Simulation summary

Compound	Space group	System	Theory	Remark	Result	experiment
Cd<sub>2</sub>Hg<sub>5</sub>Te<sub>7</sub>	I-4m2, #119	V<sub>Cd</sub><sup>0</sup>, 28-atom supercell, referenced to the pure elements	SevenNet-l3i5 (machine-learned potential)	-	formation enthalpy 1.57 eV	-
ZrTaNb<sub>2</sub>	P4/mmm, #123	-	PET-MAD-S 1.6 (machine-learned potential)	-	formation energy 0.05 eV/atom	-
Pd<sub>7</sub>AlGe<sub>2</sub>	I4/mmm, #139	(100) surface plane, 6.0 Å thick layer	r²SCAN+D3(BJ)-ATM	-	vacuum work function 4.70 eV	-
W<sub>5</sub>Mo<sub>3</sub>	R32, #155	(10-10) surface plane, 4.1 Å thick layer	r²SCAN+SOC	-	vacuum work function 4.35 eV	-
Ba2Cu2Cd2S5	C2/m	(100) surface, 13.2 Å film	HSE	-	electron affinity 2.19 eV	-
Tl<sub>2</sub>ZnSiTe<sub>4</sub>	I-42m, #121	V<sub>Te</sub><sup>0</sup>, 32-atom supercell, referenced to the pure elements	r²SCAN+SOC	-	formation enthalpy 1.80 eV	-
ZnMnAsO	P4/nmm, #129	As<sub>Mn</sub><sup>0</sup>, 32 atoms/cell	r²SCAN+rVV10	-	density of states N(E) averaged over approximately E<sub>F</sub> ± 0.4 eV 0.278 states/eV per atom; DOS spin polarization near E<sub>F</sub> 16.51 %; total magnetization of the cell 5.398 μB; maximum spin magnetic moment on a single atom 4.134 μB	-
PbSi<sub>2</sub>Ge<sub>2</sub>O<sub>9</sub>	Ama2, #40	-	HSE	doubtful: it includes the strain energy of another functional's geometry	ΔH<sub>mix</sub> relative to PbSi<sub>4</sub>O<sub>9</sub> (P-6c2) and PbGe<sub>4</sub>O<sub>9</sub> (P-6c2) 23.13 meV per atom	-
TiVAl<sub>2</sub>	-	(100) thin film, t<sub>film</sub> ≈ 8 Å, surface ∥ parent {110}_tet	TM	-	vacuum work function 4.25 eV	-
MgAuF<sub>5</sub>	P-1, #2	-	r²SCAN	doubtful	calculated largest energy gap near the Fermi level 2.825 eV	-
BaYCuSe3	P21/m	(010) surface, 6.1 Å film	GGA-PBEsol	-	E<sub>surf</sub> 0.78 J m⁻²	-
Ti4RhAg	-	(110) film, about 8 Å thick	HISS	doubtful: the cells may be in different spin or electronic states, so their differences needn't come from the stated change	vacuum work function 4.11 eV	-
FeCoNi<sub>6</sub>	Fm-3m, #225	-	HISS	-	calculated energy band gap 0.00 eV	-
Sr<sub>2</sub>TaN<sub>3</sub>	C2/c, #15	-	GGA-PBEsol	-	calculated energy band gap 2.43 eV	-
HgS (mercury sulfide)	P4<sub>2</sub>/mnm, #136	(100) surface plane, 14.3 Å thick layer	r²SCAN+D3(BJ)	-	ionization potential (IP) 5.72 eV	HgS (phase not stated): ionisation energy = 5.9 eV (photoelectric threshold)
Hg2SnSiP4	I-4	As substituting for P, 1 in 16	GGA-PBEsol	-	substitution energy 0.14 eV	-
Pd<sub>3</sub>AuBi<sub>2</sub>Sb<sub>6</sub>	R-3, #148	-	GGA-PBEsol	-	bulk elastic modulus 93 GPa	-
MgY<sub>2</sub>Ag	-	(110) thin film, approximately 10 Å thick, with Cu on the outermost Ag sites	rev-vdW-DF2	-	density of states N(E) averaged over approximately E<sub>F</sub> ± 0.2 eV 1.074 states/eV per atom	-
Ag<sub>2</sub>Au<sub>2</sub>AsF	Fdd2, #43	(010) surface plane, 7.1 Å thick layer	GGA-PBEsol	-	electron affinity 5.31 eV	-
MgSc2Co	P4/mmm	(110) surface, 8.8 Å film	r²SCAN	doubtful: it includes the strain energy of another functional's geometry	E<sub>surf</sub> 1.31 J m⁻²	-
trirutile MgBi<sub>2</sub>O<sub>6</sub>	-	Sb<sub>Bi</sub>, 25% Sb doping	HSE	-	calculated largest energy gap near the Fermi level 1.492 eV; calculated HOMO-LUMO gap 1.492 eV	MgBi2O6 (P42/mnm): optical gap = 1.8 eV (at an unstated temperature, on a degenerate n-type polycrystal)
RuRhPtAl<sub>3</sub>	Amm2, #38	(010) surface plane, 4.2 Å thick layer	LDA	-	density of states N(E) averaged over approximately E<sub>F</sub> ± 0.2 eV 0.633 states/eV per atom	-
GaAl<sub>4</sub>As<sub>5</sub>	I-4m2, #119	(100) surface plane, 8.0 Å thick layer	vdW-DF3-opt2	-	ionization potential (IP) 5.45 eV	-
AlB6N7	C2	Ga substituting for B (site 3 of 3), 1 in 24	MS1	-	calculated largest energy gap near the Fermi level 4.436 eV; calculated HOMO-LUMO gap 4.436 eV	-
AgAu<sub>5</sub>Cu	Imm2, #44	-	GGA-PBEsol	-	shear sound speed (polycrystalline) 1.237 km/s; elastic Debye temperature θ<sub>D</sub> 165.2 K	-
BaCuBiTe<sub>3</sub>	P2<sub>1</sub>/m, #11	-	r²SCAN	-	formation energy -0.81 eV/atom	-
Ti<sub>5</sub>Zn<sub>4</sub>Al	P4/mmm, #123	(110) surface plane, 7.9 Å thick layer	PET-OMat-S (machine-learned potential)	-	E<sub>surf</sub> 1.59 J m⁻²	-
Nb2CSb	R-3m	-	GGA-PBEsol	-	volume 15.7 Å^3/atom	-
CoIrF6	R-3	-	r²SCAN	-	density of states N(E) averaged over approximately E<sub>F</sub> ± 0.4 eV 0.523 states/eV per atom; DOS spin polarization near E<sub>F</sub> -75.43 %; maximum spin magnetic moment on a single atom 2.828 μB	-
Sc<sub>2</sub>Ir	Fd-3m, #227	Ti<sub>Sc</sub> (6-fold site), 1/16 substitution	r²SCAN	-	density of states N(E) averaged over approximately E<sub>F</sub> ± 0.4 eV 0.786 states/eV per atom	-
γ′-TaCo<sub>3</sub>	-	(311) surface plane, 4.3 Å thick layer	r²SCAN	-	total magnetic moment per atom 0.77 μ_B/atom	-
Y4ScAg5	P4/mmm	-	HSEsol	-	calculated energy band gap 0.00 eV	-